First-principles data

## HfTi2VO8 (space group Cm), +3% biaxial strain in the (001) plane
DFT (PBEsol) results
net spin moment: 0.08 Bohr magnetons per atom

## orthorhombic ordered Zr0.5Ti0.5O2 (space group Pmn2_1)
DFT (PBEsol) results
remark: doubtful
direction-averaged hole mass mh (harmonic mean): 4.482 m_0

## hexagonal TaTi2C2Si (space group P6_3mc), (0001) in-plane biaxial strain of +2.25%, no out-of-plane cell relaxation
MACE-MPA-0 (machine-learned potential) results
strain-induced change in total energy: 18.18 meV/atom
average in-plane stress (σxx + σyy)/2 (tensile > 0): 9.868 GPa

## orthorhombic Ge5Si9 (space group Imm2)
DFT (PBEsol) results
atomic volume: 20.9 Å^3/atom

## tetragonal NbHfSr2O6 (space group P4/mmm)
SevenNet-0 (machine-learned potential) results
remark: without LO-TO splitting
highest optical phonon frequency at Γ: 679 cm^-1

## RuCo2Cu (space group C2/m), +3.6% uniaxial strain along [010]
DFT (PBEsol) results
remark: not the ground state
first-shell Ru bond distance (max.): 2.620 Å
mean strain normal to the load axis: -1.255 %

## cubic ordered In0.75Ga0.25N (space group P-43m)
HSEsol results
computed VBM–CBM gap: 0.78 eV

## tetragonal Cu2YLaSb4 (space group P4mm), (110) biaxial strain, ε = +1.2%
SevenNet-l3i5 (machine-learned potential) results
strain-induced change in total energy: 1.898 meV/atom
average in-plane stress (σxx + σyy)/2 (tensile > 0): 1.038 GPa

## bcc Fe (space group Im-3m)
DFT-LDA results
second-order elastic constant C11: 367.9 GPa
second-order elastic constant C12: 202.9 GPa
second-order elastic constant C44: 148.7 GPa
VRH Poisson's ratio: 0.302
polycrystalline longitudinal sound velocity: 6.839 km/s
polycrystalline transverse sound velocity: 3.639 km/s
expt.: C11 = 230 GPa (α, single crystal, 298 K), C12 = 146.5 GPa (bcc), C44 = 118 GPa (cubic, single crystal, 298 K, adiabatic), Poisson's ratio = 0.28 (α, bcc), longitudinal speed of sound = 5950 m/s, or 5.95 km/s (polycrystal, electrolytic), transverse speed of sound = 3.24 km/s (polycrystal, 295 K)

## orthorhombic ordered Ta0.5Nb0.5O2 (space group Cmmm), pressurized to 4 GPa
AM05 results
atomic volume: 11.5 Å^3/atom

## LiMo3Se6 (space group P-3m1)
GFN1-xTB (tight binding) results
remark: doubtful: it relaxed to a cell whose proportions differ from the given one's by over 8%
atomic volume: 18.6 Å^3/atom

## Ge2ZrTiO6 (space group R3m), -2.4% uniaxial strain along [0001]
optB88-vdW results
strain-induced change in total energy: 2.646 meV/atom
uniaxial tensile stress (negative in compression): -2.721 GPa